Computed values

compound	space group	system	method	result	experiment
Hf4Al2CN	P-3m1	-	LDA	mean density of states in a window of roughly ±0.2 eV centred on EF 0.357 states/eV per atom	-
SnGeS2	Cm	-	PET-OMat-S (machine-learned potential)	GH 19.36 GPa; VRH Young's modulus 48.85 GPa; ν_VRH 0.261; polycrystalline P-wave velocity 3.635 km/s; vt (polycrystal) 2.066 km/s; elastic-constant Debye temperature TD 239.1 K	-
intermetallic CrAl₅	P6₃22, no. 182	-0.75% biaxial strain parallel to (0001)	PBE	cell volume per atom 14.6 A^3/atom	-
gold indium chloride (AuInCl₄)	C2/m, no. 12	-	PET-OMAD-S+D3(BJ) (machine-learned potential)	lowest ω_opt(Γ) (< 0 if imaginary) -113.4 cm-1	-
CGeSi₂	Pmm2, no. 25	-	rev-vdW-DF2	cell volume per atom 15.8 A^3/atom	-
barium zirconium titanium sulfide (Ba₃ZrTi₂S₉)	P4mm, no. 99	-	r2SCAN	cell volume per atom 23.6 A^3/atom	-
HfZrSe4	P21/m	-3% uniaxial strain along [100]	r2SCAN	hole effective mass (harmonic mean over directions) 0.331 m_0; E(ε) − E(0) 5.625 meV atom⁻¹; uniaxial stress σ (positive in tension) -2.518 GPa	-
B₂InN₃	Cmc2₁, no. 36	+1.5% biaxial strain parallel to (100)	PBE0@PBE	theoretical electronic band gap 2.32 eV	-
CsLaNb2O7	P4/mmm	+2.25% uniaxial strain along [001]	PBEsol	cell volume per atom 15.6 A^3/atom	unstrained CsLaNb2O7 (P4/mmm): volume = 15.49 Å³/atom (296 K, diffraction)
A15 GaV₃	-	+1% biaxial strain parallel to (001)	PET-OMat-S (machine-learned potential)	E(ε) − E(0) 0.450 meV atom⁻¹; mean in-plane stress σ∥ (positive = tensile) 0.885 GPa	-
Ge₃N₈PbSi₂	Pm, no. 6	-	PBE	cell volume per atom 12.8 A^3/atom	-
potassium tantalum bismuth oxide (K₂TaBiO₆)	Pm, no. 6	keeping the K₂TaNbO₆ lattice	r2SCAN	mean density of states in a window of roughly ±0.2 eV centred on EF 0.062 states/eV per atom	-